Simulation summary

When a nanosheet of HfPtS2Se2 (+0.8% biaxial strain in its plane) is calculated with PBE0@PBE, the theoretical band gap is 1.98 eV.
When Sn3GeS4Se4 [#164] is calculated with DFT-LDA (remark: doubtful: the gap is so narrow that the bands may be crossed or inverted), the theoretical band gap is 0.06 eV.
We ran HSE06 hybrid DFT on chromium tantalate [#109] (+2.4% biaxial strain in the (110) plane) and found that its magnetic moment is 0.50 μB/atom.
Measurements on ZrSiO4 (tetragonal, I41/amd) find a formation enthalpy of -1990 kJ/mol. When zirconium silicate [#150] is calculated with r2SCAN meta-GGA, the formation energy per atom is -3.18 eV per atom.
We ran HSE06@PBE on zinc hafnium tin oxide (Zn2HfSnO6) [#146] (+1% uniaxial strain along [11-20], other dimensions held) and found that its theoretical band gap is 4.48 eV.
We ran r2SCAN meta-GGA on rhombohedral boron subnitride B13N2 (at 4 GPa) and found that its density of electronic states g(E) within roughly 0.4 eV on either side of the Fermi level is 0.177 states/eV per atom.
When BaSrHfNbO6 [F-43m] is calculated with r2SCAN meta-GGA, the atomic volume is 13.9 Å³/atom.
We ran DFT-LDA on sodium silver oxide (Na3AgO) [#221] and found that its incompressibility is 37 GPa.
When titanium molybdenum chromium boride (TiMo2CrB4) [#38] is calculated with PET-OMat-S (machine-learned potential), the formation energy per atom is -0.63 eV per atom.
When Ca3CTe [#221] is calculated with PET-MAD-S 1.6 (machine-learned potential), the longitudinal sound speed in the polycrystalline material is 5.593 km s⁻¹, the vt (polycrystal) is 3.470 km s⁻¹ and the Debye characteristic temperature from elastic data is 390.1 K.
We ran WC on Zr2AgCu3 [P3m1] and found that its density of electronic states g(E) within roughly 0.2 eV on either side of the Fermi level is 0.653 states/eV per atom.
In the lab, unstrained Na2GeO3 (Cmc21) shows a volume of 13.83 Å³/atom (diffraction). When sodium germanate [#36] (-1.5% biaxial strain in the (001) plane) is calculated with r2SCAN meta-GGA, the atomic volume is 13.5 Å³/atom.